Simulation summary

(10-10) Mo2GaC MAX phase surface, 7.9 Å film; HSE; theoretical bandgap 0.00 eV [experiment: bulk Mo2GaC (P63/mmc): band gap 0 eV (a metal, no gap)]
Ca3CuIn3Si2 (#189); r²SCAN+D3(BJ); theoretical bandgap 0.00 eV
(11-20) CdZn3S2Te2 surface (#156), 4.1 Å film; HSE; theoretical bandgap 3.39 eV
Ni2CuAl4 (R-3m), (10-11) surface, 10.4 Å film; HISS; theoretical bandgap 0.00 eV
Y5AuCu4 (#123); HSEsol; theoretical bandgap 0.00 eV
MgGa2Al2 (#139); HISS; theoretical bandgap 0.00 eV
Rb2CuAgZn2S4 (#12); HSE; theoretical bandgap 3.14 eV
(100) Rh2PtIn surface (#139), 4.0 Å film; HSE; theoretical bandgap 0.00 eV